Calculated properties

Sn2GeSiO8 (space group I-4); PET-OMat-S (machine-learned potential); cell volume per atom 10.5 Å³/atom
B2 NbRu; DFT (PBE) (remark: without LO-TO splitting); maximum zone-center phonon frequency (no LO-TO splitting) 117 cm^-1
GaVO4 (gallium vanadate) (space group Cmmm, orthorhombic), at p = 5 GPa; DFT (PBE); cell volume per atom 10.0 Å³/atom
ordered In0.25Al0.75N (space group P3m1, trigonal); DFT (PBEsol); electron effective mass 0.28 m_0
NaLiSi2 (space group Imm2); DFT (LDA) (remark: doubtful: the gap is so narrow that the bands may be crossed or inverted); calculated direct gap E_g,dir 0.245 eV
CaAgP (space group P-62m, hexagonal), [0001] axis strained uniaxially by +1%; DFT (PBE); cell volume per atom 20.3 Å³/atom; vs measured: unstrained CaAgP (P-62m): volume = 19.93 Å³/atom (diffraction)
FeCo2Ni4Au (space group Pmm2, orthorhombic), biaxially strained by +2% in the (100) plane; DFT (PBE); density of states within about 0.2 eV of the Fermi energy 1.000 states/eV per atom; spin polarization around the Fermi energy -67.29 %; largest atomic spin magnetic moment 2.713 μ_B
WAs (space group I4_1md, tetragonal); MACE-MPA-0 (machine-learned potential); cell volume per atom 16.0 Å³/atom
ordered W0.4Mo0.6 (space group C2/m, monoclinic), [100] axis strained uniaxially by -0.75%; DFT (PBEsol); cell volume per atom 15.4 Å³/atom
GaS, sheet; DFT (PBEsol); calculated bandgap 2.49 eV
CoAsO3 (space group R3c, rhombohedral), (0001) in-plane biaxial strain of +3%, no out-of-plane cell relaxation; DFT (PBEsol); strain energy 18.74 meV per atom; average in-plane stress (σ_xx + σ_yy)/2 (tensile > 0) 9.140 GPa; density of states within about 0.2 eV of the Fermi energy 0.343 states/eV per atom
ordered Cd0.5Hg0.5S (space group P3m1, trigonal), biaxially strained by -0.75% in the (0001) plane; PET-OMAD-S (machine-learned potential); cell volume per atom 24.8 Å³/atom
CsTiBr3 (space group P6_3/mmc, hexagonal), biaxially strained by +2% in the (0001) plane; PET-OMat-S (machine-learned potential); cell volume per atom 34.4 Å³/atom; vs measured: unstrained CsTiBr3 (P63/mmc): volume = 32.27 Å³/atom (diffraction)
ordered Ge0.75Sn0.25 (space group Cm, monoclinic); DFT (PBE); heat of formation 0.04 eV/atom
Li2NbOsO6 (space group R3, rhombohedral); DFT (PBE); heat of formation -1.92 eV/atom
Ga4PN3 (space group P-43m, cubic); PET-OMAD-S (machine-learned potential); arithmetic mean of the Voigt and Reuss shear moduli 78.31 GPa; polycrystalline Young's modulus (Hill) 198.3 GPa; second-order elastic constant C11 211.9 GPa; second-order elastic constant C12 105.9 GPa; second-order elastic constant C44 101.7 GPa; isotropic Poisson ratio (VRH) 0.266